Computed values

* KMgBiI6 in P312, +1.5% biaxial strain in the (0001) plane, other dimensions held: r2SCAN+rVV10 calculated min. direct gap 3.126 eV
* ordered WAl0.5In0.5S4 in Cm: HSE12s calculated min. direct gap 1.010 eV, median of the optical transition energies 2.892 eV
* B-type Y2O3: DFT (r2SCAN) calculated min. direct gap 4.781 eV [measured: Y2O3 (cubic, Ia-3): band gap = 5.6 eV]
* NiPtO4 in P-3m1, -3% uniaxial strain along [0001], other dimensions held: SCAN0 calculated min. direct gap 2.517 eV
* AsS in C2/c, at p = 1.5 GPa: evGW0@r2SCAN calculated min. direct gap 2.158 eV
* Hf2ZrSnS8 in P1, at 1 GPa: evGW@r2SCAN calculated min. direct gap 1.890 eV
* Ag2InF5 in Cmcm, ε_biax = +1% in the (010) plane: GW (G0W0 from HSE06) calculated min. direct gap 4.774 eV
* orthorhombic GeS: r2SCAN+rVV10 calculated min. direct gap 1.261 eV [measured: smallest direct gap = 1.6 eV (single crystal, room-temperature absorption)]
* Cs2Rb2HgSb2 in R-3m, ε_biax = -1% in the (0001) plane: hybrid DFT (HSE06) calculated min. direct gap 1.443 eV, harmonic mean of the directional hole effective masses 1.189 m₀, energy difference ΔE with respect to the unstrained lattice 0.732 meV per atom, mean biaxial stress (tension positive) -0.224 GPa
* In2Te3 in Cmc21, +1% biaxial strain in the (001) plane, other dimensions held: HSE06+D3 calculated min. direct gap 1.016 eV [measured: unstrained In2Te3 (F-43m): smallest direct gap = 1.14 eV (298 K)]
* Cs2SiAsP in Ima2: hybrid DFT (HSE06) calculated min. direct gap 2.339 eV, harmonic mean of the directional hole effective masses 0.764 m₀
* ordered Ge0.5Si0.5O2 in Fdd2: DFT-PBEsol calculated min. direct gap 4.392 eV